Calculated properties

We ran DFT (PBEsol) on LaYPd4Al2 (P-6m2, no. 187) and found that its ρ(300 K) is 17.0 μΩ cm.

We ran DFT (PBEsol) on L12 NbZn3 (Pm-3m, no. 221) and found that its average volume per atom is 14.6 Å^3/atom. Experimentally, it has a volume of 15.22 Å³/atom (diffraction).

We ran HSE06 hybrid DFT on Sc2GaAlN4 (P4/mmm, no. 123) (at 3 gigapascals) and found that its average volume per atom is 10.1 Å^3/atom.

When LaSn2 (P-3m1, no. 164) (using the SrSn2 cell parameters) is calculated with DFT (PBEsol) (remark: without LO-TO splitting), the highest optical phonon frequency at Γ is 126 cm-1.

We ran LMBJ on LiTiPtAl (F-43m, no. 216) (using the LiTiPtIn cell parameters) and found that its calculated bandgap is 1.00 eV.

We ran rev-vdW-DF2 on CdMnSn (P4/nmm, no. 129) (remark: not the ground state) and found that its mean density of states in a window of roughly ±0.4 eV centred on EF is 0.739 states/eV per atom and its maximum spin magnetic moment on a single atom is 3.311 μ_B.

We ran HISS on AgCuZnSiTe2Se2 (P1, no. 1) and found that its average volume per atom is 25.4 Å^3/atom.

We ran TPSS on manganese mononitride (P-62m, no. 189) and found that its mean density of states in a window of roughly ±0.2 eV centred on EF is 0.607 states/eV per atom, its DOS spin polarization near EF is 60.56 % and its maximum spin magnetic moment on a single atom is 2.676 μ_B. When MnN (theta-MnN, tetragonally distorted NaCl type, I4/mmm) is measured, the ordered moment is 3.3 μB (for Mn, 300 K, neutron powder diffraction).